When orthorhombic Ti₃Mn (space group Immm, No. 71) (P = 4.5 GPa) is calculated with PBEsol (remark: without LO-TO splitting), the highest Γ-point phonon frequency is 286 cm⁻¹.

We ran MACE-MPA-0 (machine-learned potential) on CuO (space group F-43m) (-1.2% uniaxial strain along [110]) and found that its cell volume per atom is 11.6 Å³ per atom. In experiments on unstrained CuO (C2/c), the volume is 10.13 Å³/atom (diffraction).

When trigonal La₃As₂P (space group P3̄m1, No. 164) is calculated with r2SCAN, the lowest zone-centre optic mode frequency (negative when imaginary) is 79.17 cm⁻¹.

When rhombohedral Ga₅N₂As₂Sb (space group R3m, No. 160) (+2% (0001) biaxial strain, out-of-plane dimension fixed) is calculated with r2SCAN, the mean nearest-neighbor separation is 2.201 Å, the minimum first-shell coordination distance d_min of As is 2.385 Å and the largest As–ligand distance in the first coordination shell is 2.487 Å.

We ran PBEsol on tetragonal Sr₄PtAu (space group P4/mmm, No. 123) (remark: doubtful) and found that its ρ × λ parallel to the c axis is 23.33 10⁻¹⁶ Ω m².

We ran HSE06 on tetragonal TaZn₂Si (space group P4/mmm, No. 123) and found that its calculated electronic band gap is 0.00 eV.

We ran vdW-DF-C09 on HfZrO4 (space group I-4m2) (-1.5% biaxial strain in the (001) plane) and found that its ΔE vs. the undeformed cell is 5.606 meV/atom and its mean biaxial stress (tension positive) is -4.133 GPa.

We ran PBEsol on tetragonal SrHfPt (space group P4/nmm, No. 129) and found that its bulk modulus K is 61 GPa.

We ran r2SCAN+D3(BJ) on cubic LiZrIrSn (space group F4̄3m, No. 216) (remark: without LO-TO splitting) and found that its highest Γ-point phonon frequency is 384 cm⁻¹.

We ran r2SCAN on CaZn5Te6 (space group P3m1) and found that its ρ_calc is 5.104 g/cc, its mean nearest-neighbor separation is 2.675 Å, its unit-cell edge length a is 4.381 Å, its c-axis length is 22.17 Å and its mean Ca-site bond distance (CN = 4) is 2.987 Å.

We ran HISS on rhombohedral ordered Mg₀.₂Cd₀.₄Zn₀.₄O (space group R3m, No. 160) and found that its lowest zone-centre optic mode frequency (negative when imaginary) is 38.87 cm⁻¹.

We ran HSE06 on hexagonal LaIrZn (space group P6̄m2, No. 187) and found that its lowest zone-centre optic mode frequency (negative when imaginary) is 61.71 cm⁻¹.

We ran MACE-MPA-0 (machine-learned potential) on tetragonal Ca₂AgAu₃In₂ (space group P4̄m2, No. 115) and found that its cell volume per atom is 21.9 Å³ per atom.

When cubic ordered Mg₀.₅Cd₀.₅Al₂O₄ (space group F4̄3m, No. 216) is calculated with PET-MAD-S 1.6 (machine-learned potential), the G_VRH is 83.37 GPa, the Hill-averaged Young's modulus is 217.9 GPa, the c11 is 250.9 GPa, the c12 is 156.1 GPa, the c44 is 121.6 GPa and the isotropic Poisson ratio (VRH) is 0.306.

We ran PET-MAD-S 1.6 (machine-learned potential) on trigonal In₆PN₄Sb (space group P3m1, No. 156) and found that its cell volume per atom is 19.8 Å³ per atom.

We ran SevenNet-l3i5 (machine-learned potential) on monoclinic BaBiBO₄ (space group C2/m, No. 12) and found that its G_VRH is 19.67 GPa, its Hill-averaged Young's modulus is 50.71 GPa, its isotropic Poisson ratio (VRH) is 0.289, its longitudinal wave velocity of the polycrystalline aggregate is 3.287 km/s, its aggregate shear-wave velocity VS is 1.792 km/s and its Debye temperature derived from elastic moduli is 234.7 K.

We ran PET-OMat-S (machine-learned potential) on rhombohedral Ge₄As₇N (space group R3, No. 146) and found that its cell volume per atom is 20.3 Å³ per atom.

When monoclinic Pb₃CdSe₄ (space group C2/m, No. 12) (under biaxial strain of -2.25% in the (010) plane) is calculated with LDA, the ΔE vs. the undeformed cell is 8.884 meV/atom and the mean biaxial stress (tension positive) is -2.488 GPa.

We ran rVV10 on rhombohedral La₅C (space group R3̄m, No. 166) and found that its cell volume per atom is 32.9 Å³ per atom.

When tetragonal TiTaN (space group P4/nmm, No. 129) is calculated with LDA, the D(E) averaged from about 0.2 eV below to about 0.2 eV above EF is 0.479 states/eV per atom.

When rhombohedral ordered In₀.₅Ga₀.₅N (space group R3m, No. 160) is calculated with HISS, the calculated smallest valence-to-conduction band gap at the same k-point is 2.026 eV. Measurements on In0.5Ga0.5N (alloy, wurtzite, P63mc) find a band gap of 1.75 eV (film, 295 K, optical absorption).

We ran r2SCAN-L on cubic NbPt₃ (space group Pm3̄m, No. 221) and found that its cell volume per atom is 16.0 Å³ per atom. As measured, NbPt3 (P21/m) has a volume of 15.35 Å³/atom (diffraction).

When monoclinic ordered In₀.₂₅Al₀.₂₅Ga₀.₅As₀.₅Sb₀.₅ (space group Pm, No. 6) is calculated with LDA, the formation enthalpy is -0.18 eV atom⁻¹.

When In3GaPAs3 (space group P3m1) is calculated with PBEsol, the formation enthalpy is -0.20 eV atom⁻¹.

We ran PBEsol on trigonal Ti₂RhAl₃ (space group P3m1, No. 156) and found that its c33 is 271.6 GPa, its c44 is 44.83 GPa, its Drude ħω_p (rms average over x, y and z) is 3.003 eV, its ωp (basal plane) is 3.578 eV, its ωp ∥ c is 1.205 eV and its directionally averaged resistivity–mean free path product is 19.88 10⁻¹⁶ Ω m².

When α-V₂O₅ (space group Pmmn, No. 59) (+1.5% strain applied along the [010] axis) is calculated with r2SCAN, the cell volume per atom is 12.7 Å³ per atom. As measured, unstrained V2O5 (Pmmn) has a volume of 12.65 Å³/atom (diffraction).

We ran HSE06 on trigonal Ni₂Cd₃ (space group P3̄m1, No. 164) and found that its bulk modulus K is 87 GPa.

We ran r2SCAN on trigonal Cu₃Ir₄Sn₂ (space group P3̄m1, No. 164) and found that its ρ_calc is 15.06 g/cc, its mean nearest-neighbor separation is 2.622 Å, its unit-cell edge length a is 4.326 Å, its c-axis length is 8.142 Å and its mean Sn-site bond distance (CN = 8) is 2.660 Å.

We ran AM05+U on rhombohedral Cu₃VSe₃Te (space group R3m, No. 160) and found that its harmonic average of the effective mass of holes over crystal directions is 0.520 m_e.

We ran rVV10 on rhombohedral Sb₄Se₃ (space group R3̄m, No. 166) and found that its c44 is 26.06 GPa and its isotropic Poisson ratio (VRH) is 0.272.

We ran MACE-MPA-0 (machine-learned potential) on orthorhombic MgSn₂As₂ (space group Cmc2₁, No. 36) and found that its cell volume per atom is 25.7 Å³ per atom.

When cubic ScRuNiSn (space group F4̄3m, No. 216) is calculated with HSE06, the cell volume per atom is 15.6 Å³ per atom.